Computed values

TaW5N6 (space group #6), +1.6% (001) biaxial strain, out-of-plane dimension fixed by PET-OMat-S (machine-learned potential) → ΔE vs. the undeformed cell 12.85 meV/atom, mean in-plane stress σ_∥ (positive = tensile) 11.78 GPa
ordered Sn0.5Ge0.5Te, two-dimensional crystal, strained +2% along both in-plane axes by LDA → electron effective mass m* 0.10 m₀
SnC (space group #186), initial space group P63mc, form 1 by PBE → ΔE_f 0.75 eV atom⁻¹
Sr2ZrTiO6 (space group P4/mmm) by PBEsol → cell parameter a 4.029 Å, c 7.990 Å, volumetric mass density 5.253 g/cm3, mean NN distance 2.130 Å
pyrochlore Sc2Si2O7 (space group #227), at 6 GPa by rSCAN → atomic volume 8.9 Å³/atom; vs lab value: Sc2Si2O7 (C2/m) at ambient pressure: volume 11.47 Å³/atom (diffraction)
ZnO (space group F-43m), +1.5% biaxial strain in the (111) plane by PBEsol → frequency of the lowest Γ-point optical mode (negative values denote imaginary frequencies) 370.0 cm-1
SbVP2Br2 (space group #187) by LDA → theoretical bandgap 0.00 eV
ordered W0.5Mo0.5Se0.5Te1.5 (space group #156), +1% (0001) biaxial strain, out-of-plane dimension fixed by rev-vdW-DF2 → mean NN distance 2.682 Å, shortest Se–neighbor distance in the first coordination shell 2.578 Å, maximum distance from Se to its first-shell neighbors 2.578 Å
GeBi4Te7 (space group #164), at 1 GPa by rev-vdW-DF2 → electron effective mass m* 0.11 m₀; vs lab value: GeBi4Te7 (P-3m1): electron mass 0.27 m_e (298 K, conductivity mass, strongly degenerate n-type, plasma-edge reflectivity)
BiSb5Te9, two-dimensional crystal, uniaxial strain ε_xx = +1%, x ∥ shortest lattice vector by PBE → valence band maximum below the vacuum level 5.09 eV
ilmenite-type MnGeO3 by HSE06 → theoretical bandgap 3.57 eV
Pb2FeBiO6 (space group Fm-3m), at 4 GPa by PBEsol → cell parameter a 8.060 Å, volumetric mass density 9.834 g/cm3, mean NN distance 2.082 Å, mean distance between the iron site and the 6 closest atoms 1.846 Å
hcp Fe (space group P63/mmc) by PBE → frequency of the lowest Γ-point optical mode (negative values denote imaginary frequencies) 244.5 cm-1
CsCl-type InLa (space group Pm-3m) by r2SCAN (remark: without LO-TO splitting) → highest optical phonon frequency at Γ 99 cm-1
ordered LiTa0.5Nb0.5O3 (space group #146), (11-20) in-plane biaxial strain of -2.25% by PBEsol → out-of-plane strain ε_⊥ for the (11-20) orientation 1.403 %
Hf3VO8 (space group #47) by PET-OMat-S (machine-learned potential) → K_0 258 GPa
Hf2CoNi3Si4 (space group #21) by MACE-MPA-0 (machine-learned potential) → atomic volume 13.6 Å³/atom
ordered Cd0.5Hg0.5Se0.5Te0.5 (space group #25) by PET-OMat-S (machine-learned potential) → modulus of rigidity (Hill average) 13.52 GPa, Young's modulus (Voigt–Reuss–Hill average) 36.24 GPa, Hill-averaged Poisson ratio 0.340, longitudinal sound speed in the polycrystalline material 2.941 km/s, speed of sound (shear waves, polycrystal) 1.448 km/s, elastic Debye temperature θ_D 150.2 K
WMo2 (space group #12), strained +5.4% in shear between [010] and [001] by EAM (force field) → ΔE vs. the undeformed cell 20.05 meV/atom, τ_shear 7.440 GPa
Hf2Ti2CN3 (space group #25) by WC (remark: doubtful: it includes the strain energy of another functional's geometry) → ΔE_f -1.86 eV atom⁻¹
NbZr3O8 (space group #166), at 2.5 GPa by PBE → theoretical bandgap 0.00 eV
ordered AlTe0.5Se0.5 (space group #160) by PET-OMAD-S+D3(BJ) (machine-learned potential) → atomic volume 25.9 Å³/atom
stishovite (SiO2) (space group #136), at 5 GPa by r2SCAN → atomic volume 7.7 Å³/atom; vs lab value: SiO2 (P42/mnm) at ambient pressure: volume 7.75 Å³/atom (diffraction)
beta-Fe2PO5 (space group #141), at 2.5 GPa by r2SCAN → magnetization M 0.00 μ_B/atom
Zn2SeS (space group P-4m2), +2% biaxial strain in the (001) plane by SCAN → atomic volume 21.2 Å³/atom
ordered NiGe0.25Si0.75 (space group #146), +1% (0001) biaxial strain, out-of-plane dimension fixed by r2SCAN → density of states N(E) averaged over approximately E_F ± 0.2 eV 0.340 states/eV per atom
CTi2O6 (space group C2) by PBEsol → mean distance between the titanium site and the 4 closest atoms 1.812 Å
Ta3W2Cr3N4 (space group P4mm), at 6 GPa by PET-OMat-S (machine-learned potential) → atomic volume 11.3 Å³/atom
ordered K0.5Rb0.5Au (space group #225), (001) in-plane biaxial strain of -1.6% by PBE → frequency of the lowest Γ-point optical mode (negative values denote imaginary frequencies) 30.61 cm-1
GaN, (0001) in-plane biaxial strain of +1% by PBEsol → theoretical minimum vertical band gap 1.805 eV; vs lab value: unstrained GaN (wurtzite, P63mc): band gap 3.4 eV (at Γ)
ZrGe3O8 (space group C222), +1% biaxial strain in the (001) plane by PBE → harmonic mean of the directional hole effective masses 3.068 m₀, ΔE vs. the undeformed cell 1.425 meV/atom, mean in-plane stress σ_∥ (positive = tensile) 2.163 GPa
ZrReS3Te (space group #156) by PBE (remark: doubtful: it includes the strain energy of another functional's geometry) → ΔE_f -0.57 eV atom⁻¹